Calculations on β-ZrSi (Cmcm) (+0.75% uniaxial strain along [100]) with r²SCAN yield a density of states within about 0.2 eV of the Fermi level of 0.255 states/eV per atom, a mean Fermi velocity of 5.017 10⁵ m/s, an energy relative to the unstrained cell of 0.530 meV/atom and a uniaxial stress, positive in tension of 1.332 GPa.
With r²SCAN, we obtain for NiPtSi2 (Pmc21) a volume of 13.5 Å³ per atom.
Calculations on HgAu2SiS2Se2 (Fmm2) with revM11 yield a calculated smallest direct gap of 4.840 eV.
With r²SCAN, we obtain for Ti4IrAu (P4/mmm) an energy of formation of -0.59 eV per atom.
With HSE06+D3, we obtain for 1T-HfSe2 (P-3m1) (+1.5% [0001] uniaxial strain) a mean transverse strain of -0.032 %.
Calculations on Be4NaAs3 (P4/mmm) with r2SCAN+SOC yield a calculated smallest direct gap of 1.177 eV.
With SOGGA, we obtain for CaCuBi (F-43m) an energy of formation of -0.46 eV per atom.
With GGA-PBEsol, we obtain for ZnRb2GeSe4 (P4/nbm) an energy relative to the I-42m order of 8.873 meV/atom and a hole mass (harmonic mean over directions) of 0.626 m_e.
Calculations on AgSr2LiP2 (P-6m2) with SOGGA11 yield a volume of 24.0 Å³ per atom.
Calculations on C3H7NO2 (P-1) (at 2 GPa) with r2SCAN+D3(BJ) yield a calculated band gap of 6.36 eV.
With r²SCAN, we obtain for FeCaSrMgO6 (F-43m) a density of 4.026 g/cm³, a mean distance to the nearest neighbour of 2.043 Å, a lattice constant a of 7.944 Å and a mean distance from the Mg site to its 12 nearest neighbours of 2.814 Å.
Calculations on Al2In4P3Sb2As (R3) with PBEsol0 yield a calculated smallest direct gap of 1.135 eV.
Calculations on Ca2Sr2Sb2S (I4/mmm) with WC yield a hole mass (harmonic mean over directions) of 0.320 m_e.
With PBEsol+SOC, we obtain for ilmenite TiNiO3 (R-3) (+2% [0001] uniaxial strain) a net moment of 0.40 μB per atom. In experiments on unstrained TiNiO3 (R-3), the saturation moment per atom is 0.446 μB (in a saturating field, 1.5 K, pulsed-field magnetisation).
With PBEsol+D3(BJ), we obtain for C10H16N2O3Te4 (C2/c) a mean electron mass of 4.08 electron masses.
With PET-OMat-S (machine-learned potential), we obtain for Ag2BiTlSe4 (C2/m) an energy of formation of -0.20 eV per atom.